{"formula": "monoclinic CoTaTe2", "sg": "P21/c", "case": "at 4.5 GPa", "xc": "r²SCAN+D3(BJ)", "a-axis length [Å]": 7.877, "cell parameter along the b axis [Å]": 6.154, "lattice parameter c [Å]": 7.603, "density [g cm⁻³]": 10.05, "average nearest-neighbor distance [Å]": 2.513, "minimum distance from Co to its nearest neighbors [Å]": 2.470, "lab value": "CoTaTe2 (P21/c): a = 8.152, b = 6.265, c = 7.795 Å (298 K, powder X-ray diffraction, on the paper's own axes)"}